First-principles data

- calcite-type cadmium carbonate: HSE06+D3 bulk modulus 109 GPa [measured: bulk modulus = 98 GPa (powder, 295 K, X-ray P-V data to 7.3 GPa)]
- zirconium tin carbide MAX phase: optB86b-vdW bulk modulus 136 GPa
- tetragonal CsPb2Br5 (I4/mcm): GGA-PBEsol bulk modulus 16 GPa [measured: bulk modulus = 11.5 GPa (tetragonal layered, high-pressure diffraction)]
- garnet-type Co3Al2Si3O12: HSE06+D3 (remark: D3 may have made this false; near a switch in D3) bulk modulus 193 GPa
- Zr3Al (Pm-3m): r²SCAN0 bulk modulus 106 GPa
- kagome-staircase nickel orthovanadate: vdW-DF2 bulk modulus 118 GPa [measured: bulk modulus = 139 GPa (orthorhombic kagome staircase, 298 K, third-order Birch-Murnaghan fit, synchrotron X-ray diffraction)]
- LaPdBi (F-43m): r²SCAN0 bulk modulus 80 GPa
- sodalite-type Ca4Al6WO16 (No. 217): BEEF-vdW bulk modulus 80 GPa [measured: Ca4Al6WO16 (sodalite type): bulk modulus = 59 GPa]
- B1 rubidium iodide, on the r2SCAN+rVV10 structure: AFQMC, under hydrostatic pressure (remark: in a supercell of 8 atoms, carried to the infinite crystal by the RPA) bulk modulus 13 GPa [measured: bulk modulus = 10.6 GPa (rocksalt, 293 K)]
- K2NiF4-type distrontium ruthenate: BLYP bulk modulus 123 GPa
- palmierite-type strontium phosphate: HSE bulk modulus 89 GPa [measured: bulk modulus = 89.5 GPa (powder, room-temperature synchrotron XRD in multianvil press to 20 GPa)]
- face-centered cubic silver: optB86b-vdW bulk modulus 107 GPa [measured: bulk modulus = 103.6 GPa (fcc, 298 K)]
- rock-salt calcium telluride (No. 225): B3LYP bulk modulus 36 GPa [measured: bulk modulus = 42 GPa (powder)]
- rock-salt potassium iodide: r²SCAN0 bulk modulus 12 GPa [measured: bulk modulus = 11.7 GPa (NaCl structure, 298 K, adiabatic)]
- clausthalite (lead selenide): r²SCAN+D4 bulk modulus 52 GPa [measured: bulk modulus = 47.9 GPa (rock salt, 298 K, high-pressure neutron powder diffraction)]
- BaFeSi4O10 (P4/ncc): r²SCAN0, Reuss's bound, as under hydrostatic pressure bulk modulus 86 GPa [measured: bulk modulus = 62 GPa (gillespite I (tetragonal), single crystal, isothermal, static compression)]
- eitelite Na2Mg(CO3)2: BLYP bulk modulus 58 GPa [measured: bulk modulus = 68.6 GPa (single crystal, synchrotron single-crystal XRD in a diamond-anvil cell)]
- monoclinic lead chromate: SCAN bulk modulus 51 GPa [measured: bulk modulus = 57 GPa (powder, 295 K, X-ray diffraction in a diamond cell)]
- barium zinc fluoride (BaZnF4) (No. 36): r²SCAN+D3 bulk modulus 62 GPa
- wolframite InTaO4 (P2/c): BLYP bulk modulus 158 GPa [measured: bulk modulus = 179 GPa (wolframite)]
- CsCl-type TmCd: GGA-PBEsol bulk modulus 69 GPa
- portlandite calcium hydroxide: PBE0 bulk modulus 29 GPa [measured: bulk modulus = 37.8 GPa (powder, static compression)]
- titanite-type CaSi2O5 (No. 15): HSE06, Reuss's bound, as under hydrostatic pressure bulk modulus 172 GPa [measured: bulk modulus = 178.2 GPa (single crystal, single-crystal X-ray diffraction to 5.9 GPa)]
- β-gallium(II) sulfide: PBE+D3 bulk modulus 34 GPa [measured: bulk modulus = 37 GPa]
- L12 trinickel aluminide: vdW-DF-cx bulk modulus 199 GPa [measured: bulk modulus = 165 GPa (powder, energy-dispersive XRD in diamond anvil cell)]
- half-Heusler niobium iron antimonide: revPBE+D3 bulk modulus 186 GPa
- C15 Laves phase TaV2: RPBE bulk modulus 187 GPa [measured: bulk modulus = 194 GPa (resonant ultrasound spectroscopy)]
- neodymium phosphate (NdPO4) (No. 14): BLYP bulk modulus 105 GPa [measured: bulk modulus = 127 GPa (polycrystal)]
- spinel-type potassium tetracyanomercurate: SCAN bulk modulus 18 GPa
- rubidium tetrachlorocuprate (Rb2CuCl4) (No. 64): HSE06+D3 bulk modulus 21 GPa
- BaTiSi3O9 (No. 188): revPBE+D3 bulk modulus 111 GPa [measured: bulk modulus = 117.9 GPa (benitoite, low-pressure hexagonal, single crystal, single-crystal X-ray diffraction compression)]
- cubic barium titanate, on the r2SCAN structure: RPA bulk modulus 179 GPa [measured: bulk modulus = 200 GPa (cubic perovskite)]